At the HSE12 level, SrCa2NSb (P4/mmm) shows a calculated E_g^dir of 1.216 eV.
At the r2SCAN level, RuB2 (ruthenium diboride) (Pmmn) shows a near-Fermi-level density of states (DOS, window half-width ≈ 0.2 eV) of 0.192 states/eV per atom, a direction-averaged Drude plasma frequency of 3.649 eV and a product of resistivity and electron mean free path, averaged over directions of 19.64 10⁻¹⁶ Ω m².
At the r²SCAN+rVV10 level, manganese nitride (Mn3N) (P6322) (remark: not the ground state) shows a magnetic moment per atom of 2.3 μB per atom.
At the r²SCANh level, Sc2Te3 (scandium(III) telluride) (P-3m1) shows a calculated bandgap of 1.2 eV.
At the r²SCAN+SOC level, ScAgSn (P63mc) shows a mean atomic volume of 21 Å³ per atom. In the lab, ScAgSn (P-62m) shows a volume of 20.94 Å³/atom (293 K, diffraction).
At the PET-OMat-S (machine-learned potential) level, ordered Hf0.5Zr0.5W2 (F-43m) shows a mean atomic volume of 19 Å³ per atom.
According to LDA, the Ca-La-Zn-Cu compound CaLaZnCu (P3m1) has a mean atomic volume of 24 Å³ per atom.
At the r²SCAN+D3(BJ) level, Ag2LiAsTe4 (I-4) (remark: doubtful: the gap is so narrow that the bands may be crossed or inverted) shows a calculated bandgap of 0.0 eV.
At the r²SCAN+rVV10 level, the V-Au compound VAu5 (P4/mmm) (remark: not the ground state; doubtful: it includes the strain energy of another functional's geometry) shows an E_f of 0.0 eV atom⁻¹.
According to r2SCAN, barium molybdenum ruthenium arsenide (BaMoRuAs2) (I-4m2) (remark: doubtful) has an intrinsic resistivity at 300 K of 148 μΩ·cm.
At the r2SCAN level, sodium lutetium oxide (NaLuO2) (P63/mmc) (at 2 GPa) (remark: without LO-TO splitting) shows a highest phonon wavenumber at q = 0 (without LO–TO splitting) of 529 cm⁻¹.
According to r2SCAN, PdNi2Ga (P4/mmm) (remark: without LO-TO splitting) has a highest phonon wavenumber at q = 0 (without LO–TO splitting) of 265 cm⁻¹.